PET-OMAD-S (machine-learned potential) predicts that Ba₂IrH₅ (I4mm) has a volume of 15.8 Å³/atom. PBEsol predicts that LaYRuPd (F-43m) has a volume of 21.1 Å³/atom. PBEsol gives InAl₄Sb₅ (Imm2) a volume of 30.2 Å³/atom. rev-vdW-DF2 gives InAu₂Sb (Pm) (-1.5% [010] uniaxial strain) a volume of 22.6 Å³/atom. PBEsol predicts that Ga₂Al₃P₅ (R3m) has a volume of 20.3 Å³/atom. r2SCAN gives BaB₂GeO₆ (R-3) (+0.75% [0001] uniaxial strain) a volume of 11.8 Å³/atom. r2SCAN+SOC gives YScCS (R3m) a volume of 17.1 Å³/atom. SCAN+rVV10 gives TiNiCuAl (F-43m) (-1% biaxial strain in the (001) plane) a volume of 12.6 Å³/atom. PBEsol gives MgZnSn2As4 (I-4) (+1% biaxial strain in the (100) plane) a volume of 26.5 Å³/atom. HISS predicts that Ge₆SiC (R3m) (+1% [0001] uniaxial strain) has a volume of 19.4 Å³/atom. MACE-MPA-0 (machine-learned potential) gives MgCdZn₃S₅ (R3m) (-2% [1-100] uniaxial strain) a volume of 21.8 Å³/atom. In the lab, unstrained WN (P-6m2) shows a volume of 10.23 Å³/atom (diffraction). HSE06 gives δ-WN (+1% equibiaxial strain in (10-10)) a volume of 10.2 Å³/atom. PBEsol gives Ga₄BP₅ (I-4) a volume of 18.0 Å³/atom. Measurements on unstrained LiNbO3 (R3c) find a volume of 10.63 Å³/atom (293 K, diffraction). PBEsol gives ferroelectric LiNbO3 (R3c) (-2% biaxial strain in the (0001) plane) a volume of 10.2 Å³/atom. optB88-vdW predicts that PbGe₈Si₃ (P3m1) has a volume of 24.6 Å³/atom. r2SCAN gives TiHf2O6 (P-31m) a volume of 11.5 Å³/atom. Measurements on unstrained CdSe (P63mc) find a volume of 28.05 Å³/atom (diffraction). PBEsol predicts that cubic CdSe (F-43m) (-1% equibiaxial strain in (110)) has a volume of 28.0 Å³/atom. PET-OMAD-S (machine-learned potential) gives MgBe2Zn2Se5 (R3m) a volume of 20.8 Å³/atom. r2SCAN gives Eu₂Ag₂Al (Immm) a volume of 25.3 Å³/atom. PBEsol predicts that Ca₃MgRh₄N₄ (I4/mmm) has a volume of 14.8 Å³/atom. As measured, SrZnO2 (Pnma) has a volume of 13.90 Å³/atom (diffraction). rigid-ion Morse (force field) gives SrZnO₂ (Pnma) a volume of 13.9 Å³/atom. Experimentally, SrAu2O4 (I41/a) has a volume of 13.88 Å³/atom (diffraction). PBEsol gives SrAu₂O₄ (I4₁/a) a volume of 13.8 Å³/atom. PET-OMat-S (machine-learned potential) predicts that MgGa₂SeS₂Te (P1) has a volume of 26.3 Å³/atom. HSE06 predicts that Mo₂GaC MAX phase (P6₃/mmc) has a volume of 13.1 Å³/atom. r2SCAN+SOC gives TiVGe₂Si₂ (F222) a volume of 14.1 Å³/atom. LDA predicts that Ti2WNi (P4/mmm) has a volume of 14.0 Å³/atom. EAM (force field) predicts that W4Ti3 (R3m) has a volume of 16.7 Å³/atom. Experimentally, HfSiO4 (I41/amd) has a volume of 10.73 Å³/atom (diffraction). PET-MAD-S 1.6+D3(BJ) (machine-learned potential) predicts that HfSiO4 (P4/nbm) has a volume of 9.5 Å³/atom. SCAN+rVV10 predicts that MgPb2SnS4 (P2/m) (+1.2% uniaxial strain along [100]) has a volume of 23.6 Å³/atom. LDA predicts that TaPtZn₂ (P4mm) has a volume of 14.4 Å³/atom. PBEsol gives Ti₅W₃ (Cmmm) a volume of 15.7 Å³/atom. HSE06 gives La₂NiZn (Amm2) (-1.5% equibiaxial strain in (001)) a volume of 25.9 Å³/atom.